formula	symmetry	system	expt.	theory	remark	result
orthorhombic Ga2Ir3B	Pmm2, No. 25	-	-	r²SCAN	-	calculated band-gap energy 0.00 eV
Cu3Au-type MgPt3	-	-	-	LDA	-	density of states within about 0.2 eV of the Fermi energy 0.840 states/eV per atom; average v_F 4.629 10⁵ m/s
orthorhombic PtCaO3	Cmcm, No. 63	-	-	PBEsol	without LO-TO splitting	top zone-centre optical mode 656 cm⁻¹
tetragonal Mg2LaBa	P4/mmm, No. 123	-	-	PBEsol	-	atomic volume 33.8 Å^3/atom
LiBC4As4	P-43m	-	-	r2SCAN+D3(BJ)-ATM	-	E_f 1.05 eV per atom
TiNbSe4	P2/m	+1% biaxial strain in the (001) plane	-	rVV10	-	lowest optical-branch frequency at the BZ center (negative for an imaginary mode) 94.68 cm⁻¹
GaBP2	P-4m2	+1.2% biaxial strain in the (110) plane	-	PBE0	-	calculated band-gap energy 1.60 eV
Ge4S2SeTe	R3m	-	-	HSE06	doubtful: it includes the strain energy of another functional's geometry	E_f -0.08 eV per atom
K3TaSeTe3	R3m	+2.4% uniaxial strain along [1-100]	-	r²SCAN	-	lowest optical-branch frequency at the BZ center (negative for an imaginary mode) 44.86 cm⁻¹
tetragonal Sn5SSe2Te2	I4mm, No. 107	-	-	r²SCAN	-	atomic volume 29.5 Å^3/atom
monoclinic SnHgAu2SeTe3	Cm, No. 8	-	-	LDA (VWN)	-	density of states within about 0.2 eV of the Fermi energy 0.169 states/eV per atom
trigonal Al2MgSi2	P-3m1, No. 164	-	-	LDA	-	atomic volume 18.5 Å^3/atom
cubic AlZnPdTi	F-43m, No. 216	-	-	HSE03+SOC	-	lowest optical-branch frequency at the BZ center (negative for an imaginary mode) 117.7 cm⁻¹
trigonal IrLiS2	P-3m1, No. 164	-	-	PBEsol	-	ε(0) 16.2
hexagonal Ti2Te	P63/mmc, No. 194	-	-	HISS	-	density of states within about 0.2 eV of the Fermi energy 0.492 states/eV per atom
monoclinic Ni2AlCu3O6	C2/m, No. 12	-	-	PBEsol	doubtful: it relaxed to a cell whose proportions differ from the given one's by over 8%	density of states within about 0.4 eV of the Fermi energy 0.380 states/eV per atom; spin polarization around the Fermi energy 80.77 %; G_VRH 51.63 GPa; isotropic Young's modulus in the Voigt–Reuss–Hill (VRH) scheme 141.3 GPa; highest phonon frequency at q = 0 for the cell used in the calculation 685.2 cm⁻¹; maximum local spin moment 0.806 μB
rhombohedral AuIr3	R-3m, No. 166	+1% biaxial strain in the (0001) plane	-	r2SCAN+SOC	-	density of states within about 0.2 eV of the Fermi energy 0.906 states/eV per atom; average v_F 4.829 10⁵ m/s
triclinic RuTiW4Ta4	P-1, No. 2	-	-	PET-OMat-S (machine-learned potential)	-	polycrystalline transverse sound velocity 2.273 km s⁻¹; elastic Debye temperature θ_D 297.4 K
cubic TiHf3CN3	Pm-3m, No. 221	-	-	PET-OMAD-S (machine-learned potential)	-	E_f -1.72 eV per atom
trigonal InSnAu2Sb	P3m1, No. 156	-	-	PBEsol	without LO-TO splitting	top zone-centre optical mode 141 cm⁻¹
orthorhombic Zn3CaSeTeS2	Pmm2, No. 25	-	-	r²SCAN	-	atomic volume 25.1 Å^3/atom
tetragonal PtCaN	P42/mmc, No. 131	+1.5% biaxial strain in the (110) plane	-	r2SCAN+SOC	-	calculated band-gap energy 0.00 eV
monoclinic diyttrium trisulfide	C2/m, No. 12	-	Y2S3 (P21/m): volume = 23.57 Å³/atom (293 K, diffraction)	TM	-	atomic volume 25.3 Å^3/atom
LaNiAgGa	R3m	-	-	PBEsol	-	density of states within about 0.2 eV of the Fermi energy 0.713 states/eV per atom; average v_F 3.740 10⁵ m/s; G_VRH 27.23 GPa; isotropic Young's modulus in the Voigt–Reuss–Hill (VRH) scheme 73.76 GPa; elastic constant C11 133.4 GPa; elastic constant C12 78.25 GPa